PdCo2NiGe2 [P3m1], (11-20) surface, 6.0 Å film by optB86b-vdW => density of states N(E) averaged over approximately E_F ± 0.2 eV 0.896 states/eV per atom, DOS spin polarization near E_F -27.53 %, maximum spin magnetic moment on a single atom 0.849 μB
red lead [#55], In_Pb (site 1 of 2), 1 in 12 by MACE-MPA-0 (machine-learned potential) (remark: doubtful: it relaxed to a cell whose proportions differ from the given one's by over 8%) => substitution energy -1.21 eV
Zr₄Co₇Ge₆ [#229], Ag_Zr, 1 in 8 by HSE06 => density of states N(E) averaged over approximately E_F ± 0.4 eV 0.225 states/eV per atom
Rh₅Cu [#123] by PET-OMat-S (machine-learned potential) => ΔH_f 0.03 eV/atom
NbSe₂Cl₂ [#2], 2D form, 1 layer by LDA => electron affinity (EA) 4.27 eV
LiCrSe₂(11-20) slab [#166], 11.0 Å film by r2SCAN => theoretical band gap 0.28 eV
InAuZrTe₃(010) slab [#63], 14.9 Å film by SG4 => density of states N(E) averaged over approximately E_F ± 0.2 eV 0.154 states/eV per atom
ordered Si₀.₅Sn₀.₅(110) slab [#199], 10.1 Å film, hydrogen-capped by HSE06 (remark: doubtful: it includes the strain energy of another functional's geometry) => surface energy referenced to the bulk and molecular H₂ 0.242 J/m²
KCuSe [#194] by PET-OMAD-S (machine-learned potential) => volume per atom 23.4 Å³ per atom [experimental value: volume = 24.06 Å³/atom (diffraction)]
YIr₄Ga₆, slab cut parallel to the (001) plane, about 9 Å thick (on the ordered crystal's own axes) by LDA => WF 4.93 eV
Sc2S3 [Fddd], (010) surface, 5.1 Å film by r2SCAN => E_vac − E_VBM 5.97 eV
altaite (lead telluride) by r²SCAN+rVV10 => theoretical widest gap in the density of states around E_F 1.017 eV, theoretical energy separation between the highest filled and lowest empty states 1.017 eV [experimental value: band gap = 0.19 eV (rock salt, 4 K, earlier experiment)]